First-principles data

r2SCAN meta-GGA gives RbCd2BO3BrCl (No. 146) an electron effective mass of 0.50 m_e.

HISS predicts that CdIr2Sn2 (P-3m1) (+2% biaxial strain in the (0001) plane) (remark: without LO-TO splitting) has a maximum zone-center phonon frequency (no LO-TO splitting) of 214 cm-1.

r2SCAN meta-GGA gives Y5InN6 (No. 10) ((010) plane strained biaxially by +2.4%, remaining dimensions unchanged) a lowest optical-branch frequency at the BZ center (negative for an imaginary mode) of 59.40 cm-1.

LAK gives Ti2CSb (No. 194) a mean density of states in a window of roughly ±0.2 eV centred on EF of 0.635 states/eV per atom.

GGA-PBEsol predicts that hexagonal close-packed ruthenium metal has a lowest optical-branch frequency at the BZ center (negative for an imaginary mode) of 200.0 cm-1.

HSE06+D3(BJ) predicts that Bi3SbS3Te3 (No. 6) (-2.4% [010] uniaxial strain) has a theoretical lowest direct bandgap of 0.873 eV.

As measured, Cu2ZnSnS4 (I-4) has a highest zone-centre phonon of 352 cm⁻¹ (single crystal, polarised Raman scattering). r2SCAN meta-GGA gives stannite copper zinc tin sulfide (remark: without LO-TO splitting) a maximum zone-center phonon frequency (no LO-TO splitting) of 349 cm-1.

r2SCAN+SOC gives Ga3Al2N2P3 (I-4m2) a theoretical band gap Eg of 0.36 eV.

DFT-LDA predicts that CaRhP (No. 187) has a bulk modulus B of 106 GPa.

r2SCAN meta-GGA predicts that Ba2AgAuSb2 (No. 7) ([100] axis strained by +1%, remaining dimensions unchanged) has a lowest optical-branch frequency at the BZ center (negative for an imaginary mode) of 42.05 cm-1.

HISS gives Ag2CdVTe4 (No. 121) (-1.5% [001] uniaxial strain) (remark: doubtful: it relaxed to a cell whose proportions differ from the given one's by over 8%) a mean density of states in a window of roughly ±0.2 eV centred on EF of 0.260 states/eV per atom, a DOS spin polarization near EF of 79.42 %, a maximum atom-resolved spin moment of 2.089 μB, a strain energy of 0.571 meV atom⁻¹ and a stress along the uniaxial loading direction (positive for tension) of -0.341 GPa.

r2SCAN+D3(BJ) predicts that SrScAgTe3 (Cmcm) (remark: doubtful: it includes the strain energy of another functional's geometry) has an E_f of -1.29 eV per atom.

GGA-PBEsol predicts that BaMgAl3 (F222) (remark: doubtful: it relaxed to a cell whose proportions differ from the given one's by over 8%) has an average volume per atom of 24.4 Å³/atom.

DFT-LDA predicts that Pb6SiO8 (No. 216) (remark: without LO-TO splitting) has a maximum zone-center phonon frequency (no LO-TO splitting) of 832 cm-1.

r2SCAN+D3(BJ) gives HfZrSnS6 (No. 149) an average volume per atom of 23.0 Å³/atom.

PET-MAD-S 1.6 (machine-learned potential) predicts that rhombohedral Ba2BiTaO6 (at a pressure of 20 GPa) has an average volume per atom of 14.0 Å³/atom.

r2SCAN+D3(BJ) predicts that ZrTiPt2Si2 (No. 115) (under biaxial strain of -2.4% in the (100) plane) (remark: without LO-TO splitting) has a maximum zone-center phonon frequency (no LO-TO splitting) of 390 cm-1.

MACE-MPA-0 (machine-learned potential) gives Rb2Zn2OSe2 (No. 12) a VRH shear modulus G of 15.29 GPa, a Young's modulus E in the Hill approximation of 38.40 GPa, a highest Gamma-point phonon wavenumber of the calculated cell of 586.6 cm-1, a ν (Hill average) of 0.256, a longitudinal wave velocity of the polycrystalline aggregate of 3.212 km s⁻¹ and a S-wave velocity of the polycrystalline material of 1.839 km s⁻¹.

rVV10 predicts that VSnS3Se (No. 156) (with the lattice vectors of VPtS3Se) has a ⟨dNN⟩ of 2.499 angstrom and a mean distance between the tin site and the 6 closest atoms of 2.552 angstrom.

r2SCAN+D3(BJ)-ATM predicts that MgB2Se4 (No. 87) has an electron effective mass of 0.49 m_e.

GGA-PBEsol predicts that KSrI3 (No. 63) (at a pressure of 4 GPa) has a theoretical band gap Eg of 3.18 eV.

rVV10 gives Ga2Al2Te3S3 (No. 8) an E_f of -0.61 eV per atom.

rev-vdW-DF2 gives RaSnCl5F (No. 8) (remark: doubtful: it includes the strain energy of another functional's geometry) an alloy formation enthalpy from the R-3 parent compounds RaSnF6 and RaSnCl6 of 10.57 meV atom⁻¹.

HSE06 hybrid DFT gives Cs2BaCaZnSe4 (No. 8) (remark: doubtful: it includes the strain energy of another functional's geometry) an alloy formation enthalpy from the C2/m parent compounds Cs2BaZn2Se4 and Cs2BaCa2Se4 of 6.546 meV atom⁻¹.

DFT-LDA predicts that LaYInZn (F-43m) has a mean density of states in a window of roughly ±0.2 eV centred on EF of 0.942 states/eV per atom and an average vF of 2.402 10⁵ m/s.

r2SCAN meta-GGA gives YZn2Al2 (No. 139) a bulk modulus B of 89 GPa.

GGA-PBEsol predicts that Ta3VMo2 (No. 123) (remark: without LO-TO splitting) has a maximum zone-center phonon frequency (no LO-TO splitting) of 246 cm-1.

When unstrained LuTaO4 (M'-type fergusonite, P2/a, P2/c) is measured, the electronic permittivity is 4.18 (ceramic, 300 K, infrared reflectivity fit). GGA-PBEsol predicts that M'-LuTaO4 (P2/c) (+2.4% biaxial strain in the (100) plane, other dimensions held) has a lowest optical-branch frequency at the BZ center (negative for an imaginary mode) of 61.93 cm-1, a mean electronic dielectric constant ε∞ of 4.740 and a static refractive index n(0) averaged over directions of 2.177.

r2SCAN meta-GGA predicts that Lu6AlGaN2 (No. 225) has an E_f of -1.10 eV per atom.

TM gives Ag2FeVS4 (Amm2) (remark: not the ground state) a theoretical band gap Eg of 0.00 eV.

GGA-PBEsol predicts that IrCuAl2 (No. 225) has a lowest optical-branch frequency at the BZ center (negative for an imaginary mode) of 119.6 cm-1, a λ of 0.647 and an electron mean free path at 300 K of 8.909 nm.

RPA@r2SCAN gives V3Ru (No. 71) an E_f of -0.30 eV per atom.